Simulation summary

Formula  Symmetry  Case  Functional  Remark  Result  observed
IrLaGe  I4_1md  uniaxial [001] strain of +1.6%  revTPSS  -  volume 22 Å³ per atom  -
CoFeB  Ima2  (001) in-plane biaxial strain of -0.75%  LDA  -  net moment 0.9 μB per atom  -
Hf3C2N  C2/m  +2.25% (010) biaxial strain, out-of-plane dimension fixed  r2SCAN  -  mean distance to the nearest neighbour 2.313 Å; shortest distance from Hf to its first shell of neighbours 2.295 Å; longest distance from Hf to its first shell of neighbours 2.363 Å  -
ordered W0.5Mo0.5S2  -  2D sheet, strained +3% along both in-plane axes  LDA+SOC  -  calculated smallest direct gap 1.329 eV  -
CdS  F-43m  fixed CdSe cell  r2SCAN  -  mean distance to the nearest neighbour 2.653 Å; mean distance from the S site to its 4 nearest neighbours 2.653 Å  -
β-GaSe  -  -  HSE06  -  calculated band gap 1.8 eV  band gap 2.0 eV
Pd  -  -  optB86b-vdW  -  calculated band gap 0.0 eV  band gap 0 eV (a metal, no gap)
Fe9Ga2Si  I4/mmm  -  PBE  -  net moment 1.5 μB per atom  -
B1 NaI  -  -  PBEsol+D3  -  volume 31 Å³ per atom  volume 33.90 Å³/atom (diffraction)
Zn7S5Se2  R3m  -  PET-OMat-S+D3(BJ) (machine-learned potential)  -  shear modulus (Hill average) 32.08 GPa; Young's modulus (Hill average) 83.77 GPa; elastic constant C11 123.8 GPa; elastic constant C12 49.53 GPa; elastic constant C13 41.60 GPa; elastic constant C33 134.0 GPa  -
NbTaLi2O6  R3  +1.5% (11-20) biaxial strain, out-of-plane dimension fixed  HSE06@PBE  -  calculated smallest direct gap 5.387 eV  -
TiZrSn2O6  Fm-3m  -  SevenNet-0 (machine-learned potential)  without LO-TO splitting  top optical phonon 826 cm⁻¹  -
Cs3Cl2Br  P-3m1  -  PBE  without LO-TO splitting  top optical phonon 94 cm⁻¹  -
LaCN2Cl  P2_1/m  (001) in-plane biaxial strain of +4.5%  PBEsol  -  mean electron mass 2.25 electron masses  -
Ga4PAs3  P3m1  -  PBE  -  mean electron mass 0.04 electron masses  GaP0.25As0.75 (alloy, F-43m): electron mass 0.15 m_e (5.7e+18 carriers per cm³, 300 K, n-type, reflectivity and Faraday rotation)
VNbTi2O8  Immm  -  PET-OMat-S (machine-learned potential)  -  bulk modulus 199 GPa  -